According to revPBE, rhombohedral CsGeCl3 [R3m, #160] (remark: it relaxed far from the starting structure) has a formation energy of -1.3 eV/atom. According to BEEF-vdW, Pd2ZrSn [Fm-3m, #225] has a lattice constant a of 6.669 Å. In experiments on it, a = 6.561 Å (cubic MnCu2Al-type full Heusler, 300 K, powder XRD). At the revPBE level, green phase BaY2CuO5 shows a theoretical least direct gap of 0.89 eV. At the PBE0 level, Bi2MnTe4 [R-3m, #166] shows a spin moment of Mn of 4.60 μB. Experiment gives Bi2MnTe4 (R-3m) an ordered moment of 4.04 μB (for Mn, 10 K, neutron powder diffraction). At the AM05 level, PrAlO3 [R-3c, #167] shows a volume of 11 Å³/atom. Measurements on it find a volume of 10.78 Å³/atom (diffraction). According to r2SCAN+rVV10, Na2CdGe2S6 [Cc, #9] has a lattice constant a of 7.239 Å, a lattice constant b of 12.622 Å, a lattice constant c of 11.560 Å and a cell angle β of 98.57 degrees. At the r2SCAN+D4 level, sulvanite Cu3NbSe4 [P-43m, #215] shows a volume of 22 Å³/atom. At the r2SCANh level, FeV2O4 [Fd-3m, #227] shows a volume of 10 Å³/atom. Experimentally, it has a volume of 10.79 Å³/atom (diffraction).